First-principles data

HSE06@PBE gives a sheet of beta-InSe (space group P63/mmc) (1 layer) a theoretical bandgap of 2.3 eV. In experiments on bulk InSe (P63/mmc), the band gap is 1.28 eV.
DFT (PBE) predicts that Al₃CoNiRu (space group P3m1, No. 156) has a bulk modulus B of 180 GPa.
PET-OMAD-S (machine-learned potential) gives a neutral aluminum vacancy defect (Vac_{Al}) in AlNTi₂ (space group Cmcm, No. 63) (biaxially strained by -0.5% in the (10-10) plane (ordered-cell indices), supercell of 32 atoms, chemical potentials of the pure elements) an energy of formation of 2.8 eV.
Tersoff (force field) predicts that Ge₇Si (space group R3, No. 146) has an enthalpy of mixing ΔH_mix with respect to pure Ia-3 silicon and Ia-3 germanium of 3.708 meV per atom.
DFT-LDA gives a nanosheet of 3R-S₂W (2 monolayers) (remark: doubtful) a conduction band minimum below the vacuum level of 4.2 eV.
DFT (PBEsol) gives Cu₃SbSe₄ (space group I-42m, No. 121) an electronic DOS in a window of about ±0.2 eV centered on the Fermi energy of 0.332 states/eV per atom.
r2SCAN meta-GGA gives a (100)-oriented surface of PbSc₃ (space group I4/mmm, No. 139) (slab thickness = 6.5 Å) an electron work function of 3.5 eV.
vdW-DF-cx predicts that arsenic incorporated on the tin sublattice (As_{Sn}) (next to 3 Ge and 1 Sn) in Ge₂SiSn₃ (space group P3m1, No. 156) (1 in every 12 substituted) (remark: doubtful: it includes the strain energy of another functional's geometry) has a substitution energy E_sub of 0.5 eV.
DFT-LDA gives a neutral lanthanum vacancy defect (Vac_{La}) in LaO₄Ta (space group Cmc2₁, No. 36) (supercell size: 24 atoms) a total spin magnetic moment of the cell of 1 μB and a maximum local spin moment of 0.356 μB.
CHGNet 0.3.0 (machine-learned potential) gives a (10-10)-oriented surface of BiCu (space group P6₃/mmc, No. 194) (slab thickness = 3.8 Å) a surface energy γ of 0.4 J m-2.
DFT (PBEsol) gives gallium incorporated on the tin sublattice (Ga_{Sn}) in Si₃Sn (space group Fmm2, No. 42) (25% Ga-doped) (remark: doubtful) a cell length b of 9.545 Å, a c lattice constant of 10.07 Å and a relative variation of the volume per atom of -2.832 %.
DFT-LDA predicts that indium incorporated on the tin sublattice (In_{Sn}) in NbS₄Sn (space group P-3m1, No. 164) (1 in every 4 substituted) has an electronic DOS in a window of about ±0.4 eV centered on the Fermi energy of 0.432 states/eV per atom.
HSE06@PBE gives a sheet of BiSbTe3 (space group P21/m) (1 layer) a conduction band minimum below the vacuum level of 4.1 eV.
PBEsol+U gives a sheet of Cu2WS2Se2 (space group Cmm2) (2 layers) a mh* (harmonic average over directions) of 0.628 m_0.
r2SCAN+rVV10 gives Ru3Sb (space group Pm-3m) an electronic DOS in a window of about ±0.4 eV centered on the Fermi energy of 1.528 states/eV per atom.
revPBE predicts that a neutral carbon vacancy defect (Vac_{C}) in CNb₂ (space group P-3m1, No. 164) (C-rich case, periodic cell with 27 atoms) (remark: doubtful: it includes the strain energy of another functional's geometry) has an energy of formation of 2.7 eV.
rev-vdW-DF2 gives Bi substituting for Sn in SnGeSe2 (space group Pmn21) (25% Bi) a unit-cell parameter a of 4.000 Å, a cell length b of 11.45 Å, a c lattice constant of 4.407 Å, a doped-site bond distance d_avg, averaged over the 3 nearest neighbours of 2.888 Å and a relative variation of the volume per atom of -0.341 %.
DFT (PBEsol) predicts that a (100)-oriented surface of NbScSi₂ (space group Pmn2₁, No. 31) (slab thickness = 5.5 Å) has a surface energy γ of 2.0 J m-2.
DFT (PBEsol) predicts that a neutral Si vacancy (site 5 of 5) in W4Ge3Si5 (space group Pm) (24-atom cell, from the pure elements) has an energy of formation of 2.5 eV.
HSE03 predicts that nitrogen incorporated on the oxygen sublattice (N_{O}) (5-fold site) in O₃RuSr (space group Imma, No. 74) (1 in every 18 substituted) has a total spin magnetic moment of the cell of 9 μB and a maximum local spin moment of 1.215 μB.
DFT (PBE) gives a (111)-oriented surface of L12-ordered CoPd₃ (slab thickness = 6.7 Å) a mean distance to the closest neighbouring atom of 2.662 Å, a geometric slab thickness excluding atomic radii of 4.474 Å and a shortest interatomic distance d_min of 2.612 Å.
SevenNet-0 (machine-learned potential) gives a (11-20)-oriented surface of CNNb₂ (space group R-3m, No. 166) (slab thickness = 7.8 Å) a surface energy γ of 2.0 J m-2.
DFT (PBEsol) gives a (110)-oriented surface of AlMn (space group P4/mmm, No. 123) (slab thickness = 7.7 Å) a mean distance to the closest neighbouring atom of 2.555 Å, a geometric slab thickness excluding atomic radii of 5.963 Å and a shortest interatomic distance d_min of 2.523 Å.
DFT (PBEsol) predicts that RuCoNi2 (space group Cm) has an electronic DOS in a window of about ±0.4 eV centered on the Fermi energy of 1.464 states/eV per atom, a spin polarisation near the Fermi level of -24.58 % and a maximum local spin moment of 1.396 μB.